Simulation summary

B2NP (P-4m2), at 6 GPa by MS2 => volume 8.4 Å³ per atom
Hg1 Se2 Te1 Zn2 (Cm) by PBEsol => volume 26.2 Å³ per atom
Ba1 O3 Sb1 (R3̄) by PBEsol => volume 15.1 Å³ per atom
Al1 Br1 H1 (Immm) by PET-MAD-S 1.6 (machine-learned potential) => volume 23.3 Å³ per atom
Ga3 Hf2 Ir3 Mg3 Ti1 (Imm2) by HSE06 => volume 15.7 Å³ per atom
Ba1 Ca2 P2 (P3̄m1), +3% uniaxial strain along [11-20] by r2SCAN => volume 31.2 Å³ per atom
F6 Ge1 In1 Li1 (P312) by HSE06 => volume 15.7 Å³ per atom
Mg2 Rb2 Sn1 Te4 (C2/m) by PBEsol => volume 35.1 Å³ per atom
Cd3Zn2Se4Te (Imm2) by Stillinger-Weber (force field) => volume 26.7 Å³ per atom
Hf3 Ni1 Ru2 (P4/mmm) by HSE06 => volume 16.5 Å³ per atom
Br6 Cs2 Hg1 Sn1 (R3̄) by PBEsol => volume 35.7 Å³ per atom
anatase titania (I4₁/amd) by LDA => volume 11.1 Å³ per atom [experiment: volume 11.35 Å³/atom (298 K, diffraction)]
Ba1 Cu4 O6 Pb1 (C2/m) by SevenNet-0 (machine-learned potential) => volume 14.9 Å³ per atom
Nb1 O4 Sb1 (Cmc2₁), +0.8% biaxial strain in the (001) plane by r2SCAN => volume 14.1 Å³ per atom [experiment: unstrained Nb1 O4 Sb1 (Pna21): volume 13.47 Å³/atom (diffraction)]
Ba1 Pd2 Sr1 Zn2 (P3̄m1) by r2SCAN+SOC => volume 25.2 Å³ per atom
rock-salt TiC (Fm-3m), +2% uniaxial strain along [111] by MEAM (force field) => volume 10.9 Å³ per atom [experiment: unstrained TiC (Fm-3m): volume 10.13 Å³/atom (diffraction)]
B5N2PAs2 (R3m) by PBEsol => volume 10.0 Å³ per atom
Ca1 Rh2 Sn2 (Fmmm) by optPBE-vdW => volume 22.3 Å³ per atom
Au1 Ba2 Cu1 O4 (P4/mmm), -1% biaxial strain in the (100) plane by r2SCAN => volume 16.6 Å³ per atom
W4Si3Ge5 (Imm2), at 10 GPa by HISS+SOC => volume 13.6 Å³ per atom
Fe1 Nb1 Ti2 V2 (C2/m) by HSE06 => volume 14.8 Å³ per atom
γ′-TiCo₃ by SOGGA => volume 11.0 Å³ per atom [experiment: volume 11.80 Å³/atom (diffraction)]
Ag1 Sb1 Sn1 (I4mm) by r2SCAN+SOC => volume 24.3 Å³ per atom
Be1 S1 Te1 Zn1 (R3m) by PET-OMAD-S (machine-learned potential) => volume 20.9 Å³ per atom
C1 N3 Zr4 (Pm) by HISS+SOC => volume 13.7 Å³ per atom
Co2 Cu1 Nb1 (Fm3̄m), -1.5% biaxial strain in the (001) plane by PBEsol => volume 12.0 Å³ per atom
Be1 H1 Sb1 Sr1 (P3m1), +3% uniaxial strain along [0001] by r2SCAN+rVV10 => volume 19.4 Å³ per atom
Al2 As2 In1 P1 (P3m1) by GFN1-xTB (tight binding) => volume 23.1 Å³ per atom
Ba₂GeO₄ (barium orthogermanate) (I4/mmm) by PBEsol => volume 14.6 Å³ per atom
Pb1 S2 Se3 Sn4 (Imm2) by PBEsol => volume 25.6 Å³ per atom
Al1 B2 N3 (I4̄m2), +1.5% biaxial strain in the (110) plane by PBEsol+D3(BJ) => volume 7.3 Å³ per atom
Al1 Cu1 Ni2 (P4/mmm) by r2SCAN+rVV10 => volume 11.1 Å³ per atom